Simulation summary

HSE06 run on VW2NbC4 [Cmmm] finished: N(E) within ~0.2 eV of EF = 0.381 states/eV per atom
r2SCAN run on rhombohedral ScRhZn₃Cd [#160] finished: me* = 1.03 mₑ
PET-MAD-S 1.6+D3(BJ) (machine-learned potential) run on rhombohedral RbNa₄AuP₂ [#166] finished: elastic stiffness coefficient c44 = 7.79 GPa, ν (Hill average) = 0.255, polycrystalline longitudinal elastic wave velocity vl = 3.339 km/s, transverse wave speed cT in a polycrystalline solid = 1.915 km/s, Debye temperature from elastic wave velocities = 217.3 K
r2SCAN run on monoclinic TlSbF₄ [#5] finished: volume per atom = 19.5 A^3/atom [lab value: TlSbF4 (P21/c): volume 18.04 Å³/atom (diffraction)]
PBEsol run on hexagonal ScAgSn [#187] finished: volume per atom = 20.3 A^3/atom [lab value: ScAgSn (P-62m): volume 20.94 Å³/atom (293 K, diffraction)]
SCAN+rVV10 run on rhombohedral BaS (barium monosulfide) [#160] finished: volume per atom = 32.5 A^3/atom [lab value: BaS (Fm-3m): volume 32.58 Å³/atom (diffraction)]
TASK run on monoclinic ScAg₃As₂O₈ [#12] (remark: doubtful) finished: directionally averaged hole effective mass (harmonic mean) = 4.369 mₑ
PBEsol run on tetragonal CaCu₂P [#119] finished: density ρ = 4.651 g cm⁻³, average distance from each atom to its closest neighbor = 2.410 angstrom, a-axis length = 4.049 angstrom, c-axis lattice parameter = 8.629 angstrom, average distance from the Cu site to its 2 nearest neighbors = 2.227 angstrom